Calculated properties

cubic Li₉NO₃ (space group Pm3̄m, #221) by HLE16 → hole mass (harmonic mean over directions) 2.263 m_e, median energy of the optical transitions 9.505 eV
NaSbF6 (space group Fm-3m) by GGA-PBEsol → lowest optical phonon at the zone centre (negative if imaginary) -26.26 cm⁻¹, mean electronic relative permittivity 1.744, long-wavelength refractive index (mean over directions) 1.321, birefringence (extraordinary less ordinary index) 0.000
tetragonal Ag₅Li₃ (space group P4/mmm, #123), under biaxial strain of -0.5% in the (110) plane by r2SCAN meta-GGA → volume 17.5 Å³/atom
monoclinic CuF₃ (space group C2/m, #12), +3% shear deformation between [010] and [001] by r2SCAN+D3(BJ) → net moment 0.50 μB/atom
tetragonal CrSi₂ (space group P4/mmm, #123) by GGA-PBEsol (remark: not the ground state; doubtful) → density of states within about 0.2 eV of the Fermi level 0.517 states/eV per atom, mean Fermi velocity 3.527 10⁵ m/s
cubic Fe₄Ir₈In₃Ga (space group Pm3̄m, #221) by r2SCAN-L → theoretical band gap 0.00 eV
tetragonal RhCo₃Ni₂Ga₆ (space group I4/mmm, #139) by PBEsol+DMFT → largest lasting moment of a d shell in the paramagnet 0.375 μB, largest instantaneous moment of a d shell 1.412 μB, mass enhancement of the quasiparticles 1.511
L12 Fe₃Ga (space group Pm3̄m, #221), [111] axis strained uniaxially by +1.5% by PBEsol+SOC → density of states within about 0.2 eV of the Fermi level 0.558 states/eV per atom, largest spin moment on one atom 2.318 μB, largest orbital moment on one atom, in size 0.060 μB; vs expt.: unstrained Fe3Ga (Fm-3m): ordered moment 2.5 μB (for Fe)